Experiment gives unstrained BAs (zincblende, F-43m) a band gap of 1.82 eV.
Q: What does r²SCAN give for wurtzite boron arsenide (P6$_{3}$mc) (-2.4% (0001) biaxial strain)?
A: The computed band gap is 1.21 eV.

Q: What does HSE06@PBE give for GaAl$_{2}$BN$_{4}$ (P3m1)?
A: The computed band gap is 4.85 eV.

Task: estimate the r²SCAN result for VNbAs$_{2}$Cl$_{2}$ (P2/m) ((010) biaxial strain, ε$_{∥}$ = +3%, ε$_{⊥}$ = 0).
Answer: computed band gap 0.00 eV

Task: estimate the r²SCAN result for intermetallic TaTiNb$_{2}$Cu$_{4}$ (P4mm) (P = 8 GPa).
Answer: computed band gap 0.00 eV

Q: What does GGA-PBE give for NbSiC$_{2}$ (P6$_{3}$mc) (P = 16 GPa)?
A: The computed band gap is 0.00 eV.

As measured, unstrained Li2SrGeS4 (I-42m) has a band gap of 3.75 eV (powder, optical absorption edge).
Q: What does PBE+D3 give for Li$_{2}$SrGeS$_{4}$ (I$\bar{4}$2m) (-0.8% (001) biaxial strain)?
A: The computed band gap is 2.13 eV.

Q: What does r2SCAN+D3(BJ) give for AlBNP (P-6m2)?
A: The computed band gap is 0.30 eV.

Q: What does GGA-PBE give for the lanthanum nickel zinc sulfide La$_{2}$NiZnS$_{6}$ (R$\bar{3}$) (+1% (0001) biaxial strain)?
A: The computed band gap is 0.00 eV.

Q: What does GGA-PBEsol give for the titanium platinum silicide Ti$_{3}$PtSi$_{4}$ (Pm) (+1% (001) biaxial strain)?
A: The computed band gap is 0.00 eV.

Q: What does HSE06 give for MgZnSSe (P3m1)?
A: The computed band gap is 2.87 eV.

Task: estimate the GGA-PBEsol result for platinum diphosphide (PtP$_{2}$) (Pa$\bar{3}$) (at the lattice parameters of PtAs$_{2}$).
Answer: computed band gap 0.40 eV

Task: estimate the GGA-PBE result for the scandium mercury aluminum carbide Sc$_{6}$HgAlC$_{2}$ (P4/mmm) (-2.25% (001) biaxial strain).
Answer: computed band gap 0.00 eV

Task: estimate the PBE0@PBE result for ZnGeO$_{2}$ (C2/m).
Answer: computed band gap 3.17 eV

Task: estimate the PBE+D3(BJ) result for In5Ga3Se6S2 (P3m1) (-1.6% uniaxial strain along [0001]).
Answer: computed band gap 0.41 eV

Experimentally, unstrained MgO (Fm-3m) has a band gap of 7.7 eV (direct, optical).
Task: estimate the HSE06@PBE result for MgO (Fm-3m) (+1.6% biaxial strain in the (111) plane, other dimensions held).
Answer: computed band gap 5.85 eV

Task: estimate the GGA-PBEsol result for the zirconium titanium tin sulfide ZrTiSn$_{2}$S$_{8}$ (C2/m) ((001) biaxial strain, ε$_{∥}$ = -3.6%, ε$_{⊥}$ = 0).
Answer: computed band gap 0.00 eV

Task: estimate the r²SCAN result for TiTaWCo9 (P3m1) (-2.4% uniaxial strain along [0001]).
Answer: computed band gap 0.00 eV

Task: estimate the HSE03 result for AlBN$_{2}$ (R3m).
Answer: computed band gap 4.16 eV

Experiment gives unstrained SnSe2 (P-3m1) a band gap of 1.0 eV.
Q: What does PBE+D3(BJ) give for 1T-tin(IV) selenide (P$\bar{3}$m1) (+1.5% (0001) biaxial strain)?
A: The computed band gap is 0.20 eV.

Q: What does HSE06 give for the gold cobalt gallium sulfide AuCo$_{4}$GaS$_{8}$ (F$\bar{4}$3m) (P = 4 GPa)?
A: The computed band gap is 1.60 eV.

In experiments on Cs2SnPbI6 (alloy, Pnma), the band gap is 1.35 eV (film, optical absorption onset).
Task: estimate the PBE+D3 result for the cesium tin lead iodide Cs$_{2}$SnPbI$_{6}$ (P4/m).
Answer: computed band gap 1.02 eV

In experiments on MgZnO2 (alloy, P63mc), the band gap is 4.5 eV (film).
Q: What does PBE0@PBE give for MgZnO2 (R-3m) (-3% biaxial strain in the (0001) plane)?
A: The computed band gap is 5.39 eV.

Task: estimate the HSE06 result for the scandium lead tantalum oxide ScPb$_{2}$TaO$_{6}$ (Amm2).
Answer: computed band gap 3.96 eV

Task: estimate the GW (G0W0 from PBE) result for Al$_{4}$Se$_{3}$S (P3m1) ((0001) biaxial strain, ε$_{∥}$ = +1.6%, ε$_{⊥}$ = 0).
Answer: computed band gap 2.10 eV

Q: What does TPSS give for MnPtGa (P63/mmc) (-2.4% biaxial strain in the (0001) plane, other dimensions held)?
A: The computed band gap is 0.00 eV.

In experiments on Lu3NbO7 (alloy, Fm-3m), the band gap is 3.8 eV (absorption edge in optical transmission).
Task: estimate the HSE06@PBE result for the lutetium niobium oxide Lu$_{3}$NbO$_{7}$ (Cmmm).
Answer: computed band gap 4.72 eV

Q: What does GGA-PBEsol give for Sn$_{4}$Ge$_{2}$SeTe$_{5}$ (P3m1)?
A: The computed band gap is 0.18 eV.

As measured, unstrained VO2 (phase not stated) has a band gap of 0.61 eV (semiconducting phase, from analysis of transport data, electrical measurements).
Task: estimate the LDA result for tetragonal rutile vanadium dioxide (uniaxially strained by -2% along [001]).
Answer: computed band gap 0.00 eV

Experiment gives ZnO (phase not stated) a band gap of 3.37 eV (bulk literature value).
Q: What does PBE0@PBE give for rock-salt zinc(II) oxide (Fm$\bar{3}$m)?
A: The computed band gap is 3.15 eV.

Q: What does LDA (VWN) give for rhombohedral molybdenum disulphide (P = 2 GPa)?
A: The computed band gap is 0.54 eV.

Q: What does optB88-vdW give for Ti3FeSi4 (R3)?
A: The computed band gap is 0.00 eV.

Task: estimate the LDA result for intermetallic PtPd (R$\bar{3}$m) (at the lattice parameters of FePd).
Answer: computed band gap 0.00 eV